Simulation summary

Crystal	Symmetry	System	Method	Remark	Result	expt.
3C-SiC	-	+0.5% isotropic strain within the (001) plane	GW (G₀W₀@LDA)	-	calculated bandgap 2.20 eV	unstrained SiC (3C, F-43m): band gap = 2.2 eV (298 K)
ZrPI	-	ultrathin sheet, under an in-plane biaxial strain of +1%	r2SCAN meta-GGA	-	softest optical mode frequency at q = 0 (negative if unstable) 81.53 cm⁻¹	-
cubic SnMg$_{2}$	-	-	r2SCAN+SOC	-	enthalpy of formation -0.24 eV per atom	formation enthalpy = -76.57 kJ/mol
TaSi5C6	P3m1	-	rev-vdW-DF2	doubtful: it includes the strain energy of another functional's geometry	enthalpy of formation -0.16 eV per atom	-
tetragonal HfNbO4	P-4m2	-1.2% uniaxial strain along [110]	DFT (PBE)	-	density of states within about 0.2 eV of the Fermi energy 0.662 states/eV per atom; total energy per atom referenced to zero strain 1.814 meV/atom; uniaxial tensile stress (negative in compression) -4.225 GPa	-
AlNi$_{2}$Sb	#31	-	r2SCAN+rVV10	doubtful: it includes the strain energy of another functional's geometry	enthalpy of formation -0.29 eV per atom	-
HfN	#194	pressurized to 15 GPa	DFT (PBE)	-	volume per atom 11.0 Å3/atom	HfN (Fm-3m) at ambient pressure: volume = 11.53 Å³/atom (diffraction)
ordered Ge$_{0.5}$Sn$_{0.5}$Ta$_{2}$C$_{2}$	#156	-	r2SCAN meta-GGA	-	density of states within about 0.2 eV of the Fermi energy 0.262 states/eV per atom	-